1. AlBe<sub>2</sub>AgTe<sub>4</sub> (I-42m), temperature: 900, carriers: electrons, doping: 19: DFT (r2SCAN) ratio of the best axis's peak power factor with electrons at 900 K by AMSET to the worst axis's at that doping 1.3, peak figure of merit with electrons at 900 K for an assumed lattice 1.06, electrons' deformation potential 0.5 eV, electronic permittivity, as AMSET was given it 7.4
2. Sc<sub>3</sub>LaSe<sub>6</sub> (P2<sub>1</sub>/m): strained cells' stresses (r2SCAN) longitudinal modulus, as AMSET was given it 111 GPa
3. Pd<sub>5</sub>Se<sub>8</sub> (F-43m), gap: HSE06, wavelength: 193, period: 100, width: 30, height: 225: r2SCAN+rVV10, with independent particles film's refractive index n at 193 nm 1.90, film's extinction coefficient k at 193 nm 0.96
4. Hf4CO (P21/c): r2SCAN, intrinsic part, bands filled at 300 K spin Hall conductivity in r2SCAN with the spin along its own flow 189 ħ/e S/cm, spin Hall conductivity in r2SCAN -222 ħ/e S/cm
5. BaP<sub>3</sub> (C2/m): DFT (r2SCAN) density 3.88 g/cm³, energy above competing phases 34 meV/atom, cohesive energy 3.85 eV/atom
6. GaTa<sub>2</sub>Sb<sub>3</sub>(001) slab (P-4m2): DFT (r2SCAN) work function 4.9 eV
7. Ru<sub>2</sub>ScP<sub>2</sub> (I4/mmm): DFT (r2SCAN) density 7.00 g/cm³, energy above competing phases -10 meV/atom, cohesive energy 5.72 eV/atom, states at Fermi level 0.36 per eV per atom
8. Sc<sub>2</sub>SiTe (Cmcm): DFT (r2SCAN) volume 22 Å³/atom
9. Zr<sub>6</sub>C<sub>2</sub>N(001) slab (C2/m): DFT (r2SCAN) work function 4.5 eV
10. pyrite-type SnO2 (Pa-3): hybrid DFT (HSE06) volume 11 Å³/atom; vs experimental value: SnO2 (P42/mnm): volume = 11.92 Å³/atom (diffraction)
11. Be<sub>3</sub>Ta (R-3m): DFT (r2SCAN) root-mean-square Fermi velocity 4.62 10⁵ m/s, plasma frequency along a 3.74 eV, plasma frequency along b 3.74 eV, plasma frequency along c 3.21 eV
12. V<sub>3</sub>Sc<sub>2</sub>Si<sub>4</sub> (P2<sub>1</sub>/c): DFT (r2SCAN) density 4.42 g/cm³, energy above competing phases -40 meV/atom, cohesive energy 5.30 eV/atom, states at Fermi level 0.45 per eV per atom
13. GaIn<sub>2</sub>Cu<sub>3</sub>Se<sub>6</sub> (C2): r2SCAN+rVV10 volume 23 Å³/atom
14. AlHf<sub>2</sub>N MAX phase (P6<sub>3</sub>/mmc): the Boltzmann equation for a metal (on r2SCAN's electron-phonon coupling, with PBEsol's spin-orbit correction) mean free path of electrons at 300 K in r2SCAN, with any correction for spin-orbit coupling 8.3 nm, phonon-limited resistivity at 300 K in r2SCAN, with any correction for spin-orbit coupling 20.13 μΩ cm, resistivity at 300 K of a square wire 8 nm wide in r2SCAN, with any correction for spin-orbit coupling 32.0 μΩ cm, Drude lifetime of the electrons at 300 K in r2SCAN, with any correction for spin-orbit coupling 13.4 fs, ratio of the highest to the lowest resistivity by direction in r2SCAN, with any correction for spin-orbit coupling 1.53, phonon-limited resistivity at 300 K along the best direction in r2SCAN, with any correction for spin-orbit coupling 17.81 μΩ cm
15. Cu<sub>4</sub>Pd (Cmmm): DFT (r2SCAN) density 9.83 g/cm³, energy above competing phases 1 meV/atom, cohesive energy 4.02 eV/atom, states at Fermi level 0.29 per eV per atom
16. TiHf<sub>3</sub>Ba<sub>4</sub>O<sub>12</sub>(001) slab (P4/mmm): DFT (r2SCAN) surface energy 1.1 J/m2